| formula | symmetry | system | functional | result | measured |
|---|---|---|---|---|---|
| orthorhombic Ag₂GeS₃ | Cmc2₁ | -2.4% uniaxial strain along [010] | LC-ωPBE | theoretical smallest direct gap 6.913 eV | unstrained Ag2GeS3 (Cmc21): smallest direct gap = 2.13 eV (powder, UV-vis diffuse reflectance) |
| cubic Laves phase LaAl₂ | Fd3̄m | - | DFT-PBEsol | density of states within about 0.2 eV of the Fermi level 0.642 states/eV per atom; shear modulus (Hill average) 48.33 GPa; Young's modulus (Hill average) 118.4 GPa; elastic constant C11 145.9 GPa; elastic constant C12 34.45 GPa; elastic constant C44 43.93 GPa | C11 = 144 GPa |
| W3MoCu2Co10 | P4/mmm | at 7.5 GPa | MACE-MPA-0 (machine-learned potential) | volume 12 Å³/atom | - |
| trigonal Sc₂AuIn₃ | P3m1 | - | OFR2 | formation energy -0.5 eV/atom | - |